DFT results

Calculations on Co3LaSi2 (P6/mmm) with WC yield a lowest Γ-point phonon frequency excluding acoustic modes (imaginary reported as negative) of 68.86 cm-1. Calculations on Hf3S2Se3Te (P3m1) with PBE+D3(BJ) yield a theoretical band gap of 0.00 eV. Calculations on Ge2As2Te5 (P-3m1) ((0001) in-plane biaxial strain of +4.5%, no out-of-plane cell relaxation) with rev-vdW-DF2 yield an average nearest-neighbor distance of 2.985 Å, a d_min(Te–first shell) of 2.916 Å and a distance from tellurium to the furthest atom in its first coordination sphere of 3.103 Å. With WC, we obtain for ordered Zr0.5Ti0.5O2 (I-4m2) ((001) biaxial strain, ε = +1.5%) a mean atomic volume of 12.9 Å^3/atom. Calculations on PdFe (Pm-3m) (pressurized to 1.5 GPa) with r2SCAN meta-GGA (remark: not the ground state) yield an electronic density of states near the Fermi level (within about 0.2 eV) of 1.048 states/eV per atom, a mean carrier speed at the Fermi energy of 3.348 10⁵ m/s, an electron spin polarization in an energy window around E_F of -76.64 % and a maximum site-projected spin moment of 3.293 μB. In experiments on PdFe (CuAuI type, P4/mmm) at ambient pressure, the ordered moment is 2.85 μB (for Fe). With GFN1-xTB (tight binding), we obtain for 15R-SiC (R3m) (-0.5% biaxial strain in the (0001) plane) a mean atomic volume of 11.2 Å^3/atom. Experiment gives unstrained SiC (P3m1) a volume of 10.34 Å³/atom (diffraction). With LAK, we obtain for Tl6ClBr5 (C2/m) a theoretical band gap of 2.55 eV. Calculations on a free-standing 2D crystal of ordered In0.5Ga0.5Se with GGA-PBEsol (remark: doubtful) yield an EA of 4.44 eV. With GGA-PBE, we obtain for ordered In0.25Ga0.25Al0.5N (Cm) ((001) biaxial strain, ε = -1%) an electron effective mass of 0.19 m₀. With GGA-PBEsol, we obtain for alpha-LiAlO2 (R-3m) (+0.5% biaxial strain in the (11-20) plane) a strain-induced change in total energy of 0.430 meV/atom and an average in-plane stress (σ_xx + σ_yy)/2 (tensile > 0) of 1.681 GPa. Calculations on Si3CGe2 (P3m1) ((0001) biaxial strain, ε = +0.75%) with GFN1-xTB (tight binding) yield an electronic density of states near the Fermi level (within about 0.2 eV) of 0.059 states/eV per atom, a strain-induced change in total energy of 0.918 meV/atom and an average in-plane stress (σ_xx + σ_yy)/2 (tensile > 0) of 1.119 GPa. With GGA-PBE, we obtain for In3PAs2 (Imm2) a mean atomic volume of 28.8 Å^3/atom. With GGA-PBE, we obtain for ordered MoSe0.75Te1.25 (Pm) (remark: doubtful: it includes the strain energy of another functional's geometry) an E_f of -0.41 eV atom⁻¹. With GGA-PBEsol, we obtain for Li8ZrO6 (R-3) (+5.4% shear strain between [11-20] and [1-100]) a theoretical minimum vertical band gap of 5.105 eV. Calculations on TiSnS2Se2 (P3m1) with DFT-LDA (remark: doubtful: it includes the strain energy of another functional's geometry) yield an E_f of -0.63 eV atom⁻¹. Calculations on ordered PbZr0.5Ti0.5O3 (Fm-3m) with GGA-PBEsol yield a mean atomic volume of 13.1 Å^3/atom. With GGA-PBEsol, we obtain for Lu2GaScSe6 (P-6m2) a mean atomic volume of 26.1 Å^3/atom. Calculations on B2 MgTl (Pm-3m) with GGA-PBE yield an E_f of -0.04 eV atom⁻¹. When it is measured, the formation enthalpy is -12 kcal/mol (298 K). Calculations on HfTaNb2N4 (C2/m) (+2% uniaxial strain along [100]) with PET-OMat-S (machine-learned potential) yield a strain-induced change in total energy of 2.970 meV/atom and a uniaxial stress (tension positive) of 4.207 GPa. With DFT-LDA, we obtain for LiFeF3 (Cmc21) a unit-cell edge length a of 2.717 Å, a b-axis length of 14.81 Å, a lattice parameter c of 4.845 Å, a crystal density of 4.080 g/cm^3, an average nearest-neighbor distance of 1.914 Å and a d_min(F–first shell) of 1.858 Å. With GGA-PBE, we obtain for PdCs2C2 (P-3m1) (pressurized to 1 GPa) a relative volume variation of -4.194 %. With r²SCAN+D3(BJ), we obtain for CuSn5O6 (Pm) an avg. NN distance at the Cu site (4 neighbors) of 1.956 Å. Calculations on a free-standing 2D crystal of CrCl3 with GGA-PBE yield an IP of 6.69 eV. With PBE+D3(BJ), we obtain for SbTaAs2Cl2 (P3m1) a crystal density of 6.418 g/cm^3, an average nearest-neighbor distance of 2.684 Å, a unit-cell edge length a of 3.479 Å, a lattice parameter c of 12.92 Å and an avg. NN distance at the Ta site (6 neighbors) of 2.592 Å. With GGA-PBE, we obtain for MnCuCl4 (Cmmm) (remark: doubtful: it relaxed to a cell whose proportions differ from the given one's by over 8%) a magnetic moment per atom of 0.67 Bohr magnetons per atom. With rev-vdW-DF2, we obtain for PbGeCS (R3m) an E_f of 0.40 eV atom⁻¹. Calculations on MnCdSSe (Cm) (+1.2% shear deformation between [010] and [001]) with WC yield a maximum site-projected spin moment of 4.000 μB. With GGA-PBEsol, we obtain for ordered ReS0.5SeTe0.5 (P-3m1) (remark: doubtful: it includes the strain energy of another functional's geometry) an E_f of -0.06 eV atom⁻¹. With r2SCAN meta-GGA, we obtain for Mg6SSe5 (R3) an E_f of -1.50 eV atom⁻¹. Calculations on WTiO5 (I4mm) (pressurized to 4 GPa) with DFT-LDA yield a mean atomic volume of 16.6 Å^3/atom. Calculations on Zn2Li (P6/mmm) with PBE+D3(BJ) yield an electronic density of states near the Fermi level (within about 0.2 eV) of 0.256 states/eV per atom and a mean carrier speed at the Fermi energy of 10.07 10⁵ m/s. Calculations on Ga3YSc2N6 (Cm) with GGA-PBE yield a mean atomic volume of 11.7 Å^3/atom.